Formula & Symmetry & System & observed & Functional & Calculated lowest direct band-gap energy E$_{dir}$ [eV] \\
\hline
24R-silicon carbide & - & +2.4% biaxial strain in (0001), no Poisson relaxation & unstrained SiC (cubic, F-43m): smallest direct gap = 6.0 eV (300 K) & GFN1-xTB (tight binding) & 2.817 \\
Bi$_{2}$O$_{3}$ (bismuth(III) oxide) & No. 164 & under 3 GPa & Bi2O3 (β, tetragonal, P-421c) at ambient pressure: band gap = 2.58 eV & DFT (PBEsol) & 1.481 \\
ordered MgS$_{0.875}$Se$_{0.125}$ & No. 156 & -0.5% [1$\bar{1}$00] uniaxial strain & - & HSE06@PBE & 3.505 \\
CaMgF4 & Cmc21 & at 8 GPa & - & HSE06@PBE & 9.317 \\
As$_{2}$Te$_{3}$ (arsenic tritelluride) & - & 2D form & - & DFT (PBE) & 0.700 \\
La$_{3}$NbO$_{7}$ & No. 63 & +3% (001) biaxial strain & - & hybrid DFT (HSE06) & 4.446 \\
BaPbPI & No. 25 & - & - & hybrid DFT (HSE06) & 1.307 \\
ordered Hf$_{0.5}$Ti$_{0.5}$O$_{2}$ & No. 7 & -1.5% biaxial strain in (010), no Poisson relaxation & - & DFT (PBEsol) & 3.493 \\
LiSbS3 & R3c & - & - & r²SCAN+rVV10 & 0.774 \\
CsKNiF$_{6}$ & No. 216 & - & - & DFT (PBE) & 1.817 \\
SiO2 & Ima2 & -1.6% biaxial strain in the (001) plane & unstrained SiO2 (P42/mnm): optical gap = 8.75 eV (single crystal, 290 K, optical absorption threshold) & HSE06@PBE & 7.706 \\
ordered Ge$_{1.5}$Si$_{1.5}$N$_{4}$ & No. 146 & -0.8% (10$\bar{1}$0) biaxial strain & - & PBE0@PBE & 5.502 \\
WMoSe4 & P-6m2 & -1.2% biaxial strain in the (0001) plane & unstrained WMoSe4 (alloy, P63/mmc): smallest direct gap = 1.56 eV (optical absorption at room temperature) & GW (G0W0 from PBE) & 1.891 \\
LaNbO$_{4}$ (lanthanum niobate) & No. 115 & keeping the YNbO$_{4}$ lattice & unstrained LaNbO4 (monoclinic fergusonite, C2/c): band gap = 4.35 eV (powder, UV-vis diffuse reflectance) & hybrid DFT (HSE06) & 2.784 \\
ordered W$_{0.75}$Mo$_{0.25}$S$_{0.5}$Se$_{1.5}$ & No. 6 & - & - & HSE06@PBE & 1.586 \\
Hf$_{2}$SnPtS$_{8}$ & No. 10 & -2.4% uniaxial deformation along [100], cell otherwise fixed & - & HSE06@PBE & 1.522 \\